alpha-B₆O, temperature: 300, grain: 1 by Boltzmann equation in the hybrid HSE06 => direction-averaged lattice thermal conductivity κ_lat at 300 K from the HSE06 phonon BTE 270.32 W/(m·K), lattice thermal conductivity along the least conductive direction at 300 K (BTE, HSE06) 217.85 W/(m·K), anisotropy factor κ_lat(max)/κ_lat(min) at T = 300 K from the BTE with the HSE06 hybrid functional 1.36, average phonon linewidth-to-frequency ratio at 300 K from the Boltzmann transport equation with HSE06 0.11 %, relative coherence contribution to the lattice thermal conductivity at 300 K (BTE, HSE06) 0.21 %, orientationally averaged lattice thermal conductivity κ_lat with grain-boundary scattering (d = 1 nm, T = 300 K, HSE06-BTE) 2.38 W/(m·K)
alpha-AgGaO2 (R-3m), temperature: 300 by Boltzmann equation in the hybrid HSE06 => direction-averaged lattice thermal conductivity κ_lat at 300 K from the HSE06 phonon BTE 22.43 W/(m·K), lattice thermal conductivity along the least conductive direction at 300 K (BTE, HSE06) 19.16 W/(m·K), anisotropy factor κ_lat(max)/κ_lat(min) at T = 300 K from the BTE with the HSE06 hybrid functional 1.51, average phonon linewidth-to-frequency ratio at 300 K from the Boltzmann transport equation with HSE06 1.63 %, relative coherence contribution to the lattice thermal conductivity at 300 K (BTE, HSE06) 0.78 %
SrTi4O9 (P4/n), temperature: 300 by Boltzmann equation in the hybrid HSE06 => direction-averaged lattice thermal conductivity κ_lat at 300 K from the HSE06 phonon BTE 5.31 W/(m·K), lattice thermal conductivity along the least conductive direction at 300 K (BTE, HSE06) 2.66 W/(m·K), anisotropy factor κ_lat(max)/κ_lat(min) at T = 300 K from the BTE with the HSE06 hybrid functional 2.50, average phonon linewidth-to-frequency ratio at 300 K from the Boltzmann transport equation with HSE06 1.51 %, relative coherence contribution to the lattice thermal conductivity at 300 K (BTE, HSE06) 8.00 %
orthorhombic GaAlN₂ (Pna2₁), temperature: 300 by Boltzmann equation in the hybrid HSE06 => direction-averaged lattice thermal conductivity κ_lat at 300 K from the HSE06 phonon BTE 112.09 W/(m·K), phonon thermal conductivity κ_ph at 300 K in the direction of poorest heat conduction, calculated with HSE06 111.4 W/(m·K), anisotropy factor κ_lat(max)/κ_lat(min) at T = 300 K from the BTE with the HSE06 hybrid functional 1.01, average phonon linewidth-to-frequency ratio at 300 K from the Boltzmann transport equation with HSE06 0.32 %, relative coherence contribution to the lattice thermal conductivity at 300 K (BTE, HSE06) 0.13 %
monoclinic Cu₂ZnSiTeS₃ (Cm), temperature: 300 by Boltzmann equation in the hybrid HSE06 => direction-averaged lattice thermal conductivity κ_lat at 300 K from the HSE06 phonon BTE 4.69 W/(m·K), lattice thermal conductivity along the least conductive direction at 300 K (BTE, HSE06) 4.25 W/(m·K), anisotropy factor κ_lat(max)/κ_lat(min) at T = 300 K from the BTE with the HSE06 hybrid functional 1.25, average phonon linewidth-to-frequency ratio at 300 K from the Boltzmann transport equation with HSE06 3.24 %, relative coherence contribution to the lattice thermal conductivity at 300 K (BTE, HSE06) 2.15 %
orthorhombic Ti₃Sn₇O₂₀ (Amm2), temperature: 300 by Boltzmann equation in the hybrid HSE06 => direction-averaged lattice thermal conductivity κ_lat at 300 K from the HSE06 phonon BTE 6.67 W/(m·K), phonon thermal conductivity κ_ph at 300 K in the direction of poorest heat conduction, calculated with HSE06 5.94 W/(m·K), anisotropy factor κ_lat(max)/κ_lat(min) at T = 300 K from the BTE with the HSE06 hybrid functional 1.21, average phonon linewidth-to-frequency ratio at 300 K from the Boltzmann transport equation with HSE06 3.25 %, relative coherence contribution to the lattice thermal conductivity at 300 K (BTE, HSE06) 14.28 %
NaTbO2 (I41/amd), temperature: 300 by Boltzmann equation in the hybrid HSE06 => direction-averaged lattice thermal conductivity κ_lat at 300 K from the HSE06 phonon BTE 6.58 W/(m·K), lattice thermal conductivity along the least conductive direction at 300 K (BTE, HSE06) 6.10 W/(m·K), anisotropy factor κ_lat(max)/κ_lat(min) at T = 300 K from the BTE with the HSE06 hybrid functional 1.12, average phonon linewidth-to-frequency ratio at 300 K from the Boltzmann transport equation with HSE06 2.93 %, relative coherence contribution to the lattice thermal conductivity at 300 K (BTE, HSE06) 5.35 %
tetragonal Zn₂SnSiP₄ (I4̄), temperature: 300 by Boltzmann equation in the hybrid HSE06 => direction-averaged lattice thermal conductivity κ_lat at 300 K from the HSE06 phonon BTE 27.36 W/(m·K), lattice thermal conductivity along the least conductive direction at 300 K (BTE, HSE06) 25.61 W/(m·K), anisotropy factor κ_lat(max)/κ_lat(min) at T = 300 K from the BTE with the HSE06 hybrid functional 1.10, average phonon linewidth-to-frequency ratio at 300 K from the Boltzmann transport equation with HSE06 0.80 %, relative coherence contribution to the lattice thermal conductivity at 300 K (BTE, HSE06) 0.27 %
NbCl4 (C2/m), temperature: 300 by Boltzmann equation in the hybrid HSE06+D3 => direction-averaged lattice thermal conductivity κ_lat at 300 K from the HSE06 phonon BTE 2.95 W/(m·K), lattice thermal conductivity along the least conductive direction at 300 K (BTE, HSE06) 0.77 W/(m·K), anisotropy factor κ_lat(max)/κ_lat(min) at T = 300 K from the BTE with the HSE06 hybrid functional 9.24, average phonon linewidth-to-frequency ratio at 300 K from the Boltzmann transport equation with HSE06 2.35 %, relative coherence contribution to the lattice thermal conductivity at 300 K (BTE, HSE06) 5.92 %
Cu2GeTe2S (Cmc21), temperature: 300 by Boltzmann equation in the hybrid HSE06 => direction-averaged lattice thermal conductivity κ_lat at 300 K from the HSE06 phonon BTE 4.03 W/(m·K), lattice thermal conductivity along the least conductive direction at 300 K (BTE, HSE06) 3.67 W/(m·K), anisotropy factor κ_lat(max)/κ_lat(min) at T = 300 K from the BTE with the HSE06 hybrid functional 1.21, average phonon linewidth-to-frequency ratio at 300 K from the Boltzmann transport equation with HSE06 2.33 %, relative coherence contribution to the lattice thermal conductivity at 300 K (BTE, HSE06) 2.33 %
crednerite CuMnO₂, temperature: 300 by Boltzmann equation in the hybrid HSE06 (remark: without scattering by spins) => direction-averaged lattice thermal conductivity κ_lat at 300 K from the HSE06 phonon BTE 24.74 W/(m·K), lattice thermal conductivity along the least conductive direction at 300 K (BTE, HSE06) 9.65 W/(m·K), anisotropy factor κ_lat(max)/κ_lat(min) at T = 300 K from the BTE with the HSE06 hybrid functional 3.43
monoclinic MgSc₂Te₄ (C2/m), temperature: 300 by Boltzmann equation in the hybrid HSE06 => direction-averaged lattice thermal conductivity κ_lat at 300 K from the HSE06 phonon BTE 2.83 W/(m·K), lattice thermal conductivity along the least conductive direction at 300 K (BTE, HSE06) 2.05 W/(m·K), anisotropy factor κ_lat(max)/κ_lat(min) at T = 300 K from the BTE with the HSE06 hybrid functional 1.80, mode-averaged phonon linewidth normalized by frequency at 300 K with the HSE06 hybrid functional 2.5 %, relative coherence contribution to the lattice thermal conductivity at 300 K (BTE, HSE06) 4.40 %
chalcopyrite CuGaS2 (I-42d), temperature: 300 by Boltzmann equation in the hybrid HSE06 => direction-averaged lattice thermal conductivity κ_lat at 300 K from the HSE06 phonon BTE 9.41 W/(m·K), lattice thermal conductivity along the least conductive direction at 300 K (BTE, HSE06) 9.05 W/(m·K), anisotropy factor κ_lat(max)/κ_lat(min) at T = 300 K from the BTE with the HSE06 hybrid functional 1.12, average phonon linewidth-to-frequency ratio at 300 K from the Boltzmann transport equation with HSE06 3.25 % [measured: thermal conductivity = 9.3 W/(m K) (295 K)]
tetragonal Li₂CaSiO₄ (I4̄2m), temperature: 300 by Boltzmann equation in the hybrid HSE06 => direction-averaged lattice thermal conductivity κ_lat at 300 K from the HSE06 phonon BTE 6.52 W/(m·K), lattice thermal conductivity along the least conductive direction at 300 K (BTE, HSE06) 4.76 W/(m·K), anisotropy factor κ_lat(max)/κ_lat(min) at T = 300 K from the BTE with the HSE06 hybrid functional 1.55, average phonon linewidth-to-frequency ratio at 300 K from the Boltzmann transport equation with HSE06 2.10 %, relative coherence contribution to the lattice thermal conductivity at 300 K (BTE, HSE06) 5.78 %
orthorhombic ZrGeTe₄ (Cmc2₁), temperature: 300 by Boltzmann equation in the hybrid HSE06+D3 (remark: relaxed again to a volume 10% smaller than its try's) => direction-averaged lattice thermal conductivity κ_lat at 300 K from the HSE06 phonon BTE 3.99 W/(m·K), lattice thermal conductivity along the least conductive direction at 300 K (BTE, HSE06) 1.772 W/(m·K), anisotropy factor κ_lat(max)/κ_lat(min) at T = 300 K from the BTE with the HSE06 hybrid functional 3.96, average phonon linewidth-to-frequency ratio at 300 K from the Boltzmann transport equation with HSE06 1.11 %, relative coherence contribution to the lattice thermal conductivity at 300 K (BTE, HSE06) 1.72 %
orthorhombic PbAl₂O₄ (Ama2), temperature: 300 by Boltzmann equation in the hybrid HSE06 => direction-averaged lattice thermal conductivity κ_lat at 300 K from the HSE06 phonon BTE 2.25 W/(m·K), lattice thermal conductivity along the least conductive direction at 300 K (BTE, HSE06) 1.90 W/(m·K), anisotropy factor κ_lat(max)/κ_lat(min) at T = 300 K from the BTE with the HSE06 hybrid functional 1.46, average phonon linewidth-to-frequency ratio at 300 K from the Boltzmann transport equation with HSE06 3.01 %, relative coherence contribution to the lattice thermal conductivity at 300 K (BTE, HSE06) 17.02 %
Ga2Si2O7 (C2/c), temperature: 300, grain: 20 by Boltzmann equation in the hybrid HSE06 => direction-averaged lattice thermal conductivity κ_lat at 300 K from the HSE06 phonon BTE 13.23 W/(m·K), average phonon linewidth-to-frequency ratio at 300 K from the Boltzmann transport equation with HSE06 1.20 %, relative coherence contribution to the lattice thermal conductivity at 300 K (BTE, HSE06) 2.89 %, average lattice thermal conductivity at 300 K for a grain size of 20 nm (HSE06) 3.59 W/(m·K)
orthorhombic InS (Pnnm), temperature: 300 by Boltzmann equation in the hybrid HSE06 => direction-averaged lattice thermal conductivity κ_lat at 300 K from the HSE06 phonon BTE 6.60 W/(m·K), lattice thermal conductivity along the least conductive direction at 300 K (BTE, HSE06) 2.83 W/(m·K), anisotropy factor κ_lat(max)/κ_lat(min) at T = 300 K from the BTE with the HSE06 hybrid functional 3.44, average phonon linewidth-to-frequency ratio at 300 K from the Boltzmann transport equation with HSE06 1.60 %, relative coherence contribution to the lattice thermal conductivity at 300 K (BTE, HSE06) 1.03 %
rhombohedral Sc₃AlO₆ (R3̄), temperature: 300 by Boltzmann equation in the hybrid HSE06 => direction-averaged lattice thermal conductivity κ_lat at 300 K from the HSE06 phonon BTE 17.19 W/(m·K), lattice thermal conductivity along the least conductive direction at 300 K (BTE, HSE06) 15.87 W/(m·K), anisotropy factor κ_lat(max)/κ_lat(min) at T = 300 K from the BTE with the HSE06 hybrid functional 1.12, average phonon linewidth-to-frequency ratio at 300 K from the Boltzmann transport equation with HSE06 1.16 %, relative coherence contribution to the lattice thermal conductivity at 300 K (BTE, HSE06) 4.60 %
tetragonal CuCd₂AlTe₄ (I4̄), temperature: 300 by Boltzmann equation in the hybrid HSE06 => direction-averaged lattice thermal conductivity κ_lat at 300 K from the HSE06 phonon BTE 4.78 W/(m·K), lattice thermal conductivity along the least conductive direction at 300 K (BTE, HSE06) 4.46 W/(m·K), anisotropy factor κ_lat(max)/κ_lat(min) at T = 300 K from the BTE with the HSE06 hybrid functional 1.11, average phonon linewidth-to-frequency ratio at 300 K from the Boltzmann transport equation with HSE06 1.40 %, relative coherence contribution to the lattice thermal conductivity at 300 K (BTE, HSE06) 2.00 %
zinc-blende BePo (F4̄3m), temperature: 300 by Boltzmann equation in the hybrid HSE06 => direction-averaged lattice thermal conductivity κ_lat at 300 K from the HSE06 phonon BTE 57.24 W/(m·K), lattice thermal conductivity along the least conductive direction at 300 K (BTE, HSE06) 57.24 W/(m·K), anisotropy factor κ_lat(max)/κ_lat(min) at T = 300 K from the BTE with the HSE06 hybrid functional 1.00, average phonon linewidth-to-frequency ratio at 300 K from the Boltzmann transport equation with HSE06 0.50 %, relative coherence contribution to the lattice thermal conductivity at 300 K (BTE, HSE06) 0.00 %
β-NaFeO2-type LiGaS₂, temperature: 300 by Boltzmann equation in the hybrid HSE06 => direction-averaged lattice thermal conductivity κ_lat at 300 K from the HSE06 phonon BTE 12.04 W/(m·K), lattice thermal conductivity along the least conductive direction at 300 K (BTE, HSE06) 10.76 W/(m·K), anisotropy factor κ_lat(max)/κ_lat(min) at T = 300 K from the BTE with the HSE06 hybrid functional 1.26, average phonon linewidth-to-frequency ratio at 300 K from the Boltzmann transport equation with HSE06 0.92 %, relative coherence contribution to the lattice thermal conductivity at 300 K (BTE, HSE06) 1.28 % [measured: thermal conductivity = 10.06 W/(m K) (along c, 296.6 K, laser flash)]
tetragonal ZnBe₃Te₄ (I4̄2m), temperature: 300 by Boltzmann equation in the hybrid HSE06 => direction-averaged lattice thermal conductivity κ_lat at 300 K from the HSE06 phonon BTE 22.83 W/(m·K), phonon thermal conductivity κ_ph at 300 K in the direction of poorest heat conduction, calculated with HSE06 21.43 W/(m·K), anisotropy factor κ_lat(max)/κ_lat(min) at T = 300 K from the BTE with the HSE06 hybrid functional 1.10, average phonon linewidth-to-frequency ratio at 300 K from the Boltzmann transport equation with HSE06 0.41 %, relative coherence contribution to the lattice thermal conductivity at 300 K (BTE, HSE06) 0.36 %
Hg2ZnSe3 (Imm2), temperature: 300 by Boltzmann equation in the hybrid HSE06 (remark: k-mesh untested) => direction-averaged lattice thermal conductivity κ_lat at 300 K from the HSE06 phonon BTE 1.31 W/(m·K), lattice thermal conductivity along the least conductive direction at 300 K (BTE, HSE06) 1.07 W/(m·K), anisotropy factor κ_lat(max)/κ_lat(min) at T = 300 K from the BTE with the HSE06 hybrid functional 1.56
tetragonal Sr₂CuGaO₃S (P4/nmm), temperature: 300 by Boltzmann equation in the hybrid HSE06 => direction-averaged lattice thermal conductivity κ_lat at 300 K from the HSE06 phonon BTE 3.16 W/(m·K), lattice thermal conductivity along the least conductive direction at 300 K (BTE, HSE06) 1.69 W/(m·K), anisotropy factor κ_lat(max)/κ_lat(min) at T = 300 K from the BTE with the HSE06 hybrid functional 2.31, average phonon linewidth-to-frequency ratio at 300 K from the Boltzmann transport equation with HSE06 4.10 %, relative coherence contribution to the lattice thermal conductivity at 300 K (BTE, HSE06) 12.01 %
monoclinic Cu₂HgGeSeS₃ (Cm), temperature: 300 by Boltzmann equation in the hybrid HSE06 => direction-averaged lattice thermal conductivity κ_lat at 300 K from the HSE06 phonon BTE 1.90 W/(m·K), lattice thermal conductivity along the least conductive direction at 300 K (BTE, HSE06) 1.36 W/(m·K), anisotropy factor κ_lat(max)/κ_lat(min) at T = 300 K from the BTE with the HSE06 hybrid functional 1.64, average phonon linewidth-to-frequency ratio at 300 K from the Boltzmann transport equation with HSE06 3.66 %, relative coherence contribution to the lattice thermal conductivity at 300 K (BTE, HSE06) 5.50 %
LiMn(PO4)(OH) (P-1), temperature: 300 by Boltzmann equation in the hybrid HSE06 (remark: without scattering by spins) => direction-averaged lattice thermal conductivity κ_lat at 300 K from the HSE06 phonon BTE 5.22 W/(m·K), lattice thermal conductivity along the least conductive direction at 300 K (BTE, HSE06) 4.29 W/(m·K), anisotropy factor κ_lat(max)/κ_lat(min) at T = 300 K from the BTE with the HSE06 hybrid functional 1.49
MnTiO₃-II, temperature: 300 by Boltzmann equation in the hybrid HSE06 (remark: without scattering by spins) => direction-averaged lattice thermal conductivity κ_lat at 300 K from the HSE06 phonon BTE 6.63 W/(m·K), lattice thermal conductivity along the least conductive direction at 300 K (BTE, HSE06) 6.44 W/(m·K), anisotropy factor κ_lat(max)/κ_lat(min) at T = 300 K from the BTE with the HSE06 hybrid functional 1.04
rhombohedral Mg₃Ga₂S₆ (R3), temperature: 300 by Boltzmann equation in the hybrid HSE06 => direction-averaged lattice thermal conductivity κ_lat at 300 K from the HSE06 phonon BTE 6.30 W/(m·K), lattice thermal conductivity along the least conductive direction at 300 K (BTE, HSE06) 6.20 W/(m·K), anisotropy factor κ_lat(max)/κ_lat(min) at T = 300 K from the BTE with the HSE06 hybrid functional 1.02, average phonon linewidth-to-frequency ratio at 300 K from the Boltzmann transport equation with HSE06 1.39 %, relative coherence contribution to the lattice thermal conductivity at 300 K (BTE, HSE06) 2.38 %
La2NiTiO6 (P21/c), temperature: 300 by Boltzmann equation in the hybrid HSE06 (remark: without scattering by spins) => direction-averaged lattice thermal conductivity κ_lat at 300 K from the HSE06 phonon BTE 4.08 W/(m·K), lattice thermal conductivity along the least conductive direction at 300 K (BTE, HSE06) 3.56 W/(m·K), anisotropy factor κ_lat(max)/κ_lat(min) at T = 300 K from the BTE with the HSE06 hybrid functional 1.22
orthorhombic MgSiN2 (Pna21), temperature: 300 by Boltzmann equation in the hybrid HSE06 => direction-averaged lattice thermal conductivity κ_lat at 300 K from the HSE06 phonon BTE 58.52 W/(m·K), lattice thermal conductivity along the least conductive direction at 300 K (BTE, HSE06) 53.64 W/(m·K), anisotropy factor κ_lat(max)/κ_lat(min) at T = 300 K from the BTE with the HSE06 hybrid functional 1.14, average phonon linewidth-to-frequency ratio at 300 K from the Boltzmann transport equation with HSE06 0.40 %, relative coherence contribution to the lattice thermal conductivity at 300 K (BTE, HSE06) 1.00 % [measured: thermal conductivity = 23 W/(m K) (ceramic, 300 K)]
triclinic PdV₂O₆ (P1̄), temperature: 300 by Boltzmann equation in the hybrid HSE06 (remark: relaxed again into space group C2/m, with a volume 32% larger than its try's) => direction-averaged lattice thermal conductivity κ_lat at 300 K from the HSE06 phonon BTE 5.32 W/(m·K), lattice thermal conductivity along the least conductive direction at 300 K (BTE, HSE06) 4.52 W/(m·K), anisotropy factor κ_lat(max)/κ_lat(min) at T = 300 K from the BTE with the HSE06 hybrid functional 1.40, mode-averaged phonon linewidth normalized by frequency at 300 K with the HSE06 hybrid functional 2.5 %, relative coherence contribution to the lattice thermal conductivity at 300 K (HSE06) 6.52 %